Simulation summary

| formula | symmetry | case | method | remark | calculated band gap [eV] | expt. |
|---|---|---|---|---|---|---|
| YScAl2N4 | Pmm2 | uniaxially strained by -1.5% along [100] | hybrid DFT (HSE06) | - | 1.77 | - |
| WMo3S8 | Cm | uniaxially strained by -1% along [010] | r²SCAN+rVV10 | - | 0.90 | - |
| BaAl2HfO6 | R32 | - | HSE03 | - | 4.51 | - |
| Tl4PbTe3 | I4/mcm | (001)-plane biaxial strain: +0.75% | DFT (r2SCAN) | - | 0.54 | unstrained Tl4PbTe3 (tetragonal, I4/mcm): band gap 0.19 eV (single crystal, ellipsometry / UV-vis diffuse reflectance) |
| TaWCo6 | P4/mmm | (001)-plane biaxial strain: -3.6% | DFT (PBE) | - | 0.00 | - |
| Sn3S2Te | I4/mmm | on the lattice of Pb3S2Te | HSE03 | doubtful: the step to a band edge, which was taken from another method's bands, may not hold here | 0.00 | - |
| TaNbW2C2N2 | Pmm2 | (001)-plane biaxial strain: +4.5% | DFT-LDA | - | 0.00 | - |
| LaNbO4 | P-4m2 | - | r²SCAN+rVV10 | - | 1.76 | LaNbO4 (monoclinic fergusonite, C2/c): band gap 4.35 eV (powder, UV-vis diffuse reflectance) |
| InAl2Sb3 | P3m1 | - | GW (G0W0 from PBE) | - | 0.97 | - |
| rutile GeO2 | - | initially in the rutile phase | PBE0 | - | 3.52 | optical gap 5.35 eV (rutile, direct-allowed transition) |
| WMoS3Se | P3m1 | (0001)-plane biaxial strain: +1% | GW (G0W0 from PBEsol) | - | 1.10 | - |
| Li2BiSbS4 | Pmma | P = 1.5 GPa | DFT (r2SCAN) | - | 0.00 | - |
| NaCdP | P63mc | - | HSEsol | - | 0.77 | - |
| K5AgS3 | P-62m | (0001)-plane biaxial strain: +0.5% | HSE06@PBE | - | 2.06 | - |
| Cu2InAlO4 | P-3m1 | (0001) biaxial strain, ε∥ = +1.6%, ε⊥ = 0 | HSE03 | - | 1.75 | - |
| 1T-HfS2 | P-3m1 | -3.6% biaxial strain in the (0001) plane | HSE06@PBE | - | 1.25 | unstrained HfS2 (P-3m1): band gap 1.9 eV |